Calculated properties

magnesium germanium arsenide (I4̄2d) by r²SCAN → average volume per atom 25 Å^3/atom
CoLaSr (Cmcm) by GGA-PBEsol → average volume per atom 31 Å^3/atom
Heusler AlCo₂Nb by MACE-MPA-0 (machine-learned potential) → average volume per atom 13 Å^3/atom
CuAlPd₂ (Pmmm), superlattice period 3 + 3 by r²SCAN → average volume per atom 14 Å^3/atom
Au₅Pt (P4/mmm) by r²SCAN → average volume per atom 17 Å^3/atom
Co4Rh (I4/m) by GGA-PBEsol → average volume per atom 11 Å^3/atom
Heusler MnCo₂Si (Fm3̄m) by PET-OMat-S (machine-learned potential) → average volume per atom 11 Å^3/atom [experimental value: volume 11.09 Å³/atom (diffraction)]
tantalum disilicide (I4/mmm) by rMS-RPBEl → average volume per atom 15 Å^3/atom [experimental value: TaSi2 (P6422): volume 14.47 Å³/atom (diffraction)]
Ag₃Cu₃Ti₂ (P2₁/m), superlattice period 2 + 2 by PET-MAD-S 1.6 (machine-learned potential) → average volume per atom 15 Å^3/atom
Cu₂SrBaSi₄ (Amm2), superlattice period 1 + 1 by r²SCAN → average volume per atom 20 Å^3/atom
B2 GaNi (Pm3̄m) by CHGNet 0.3.0 (machine-learned potential) → average volume per atom 12 Å^3/atom [experimental value: volume 12.02 Å³/atom (diffraction)]
rock salt magnesium selenide by GGA-PBEsol → average volume per atom 20 Å^3/atom
ZnPd₂Zr (P6₃/mmc) by r²SCAN → average volume per atom 17 Å^3/atom
AlGaN2 (P3m1), 1 + 1 superlattice by GGA-PBEsol → average volume per atom 11 Å^3/atom
Pb₂Sr (P3̄m1) by DFT-LDA → average volume per atom 33 Å^3/atom
CdZnAs₄ (F222), superlattice period 1 + 1 by DFT-LDA → average volume per atom 22 Å^3/atom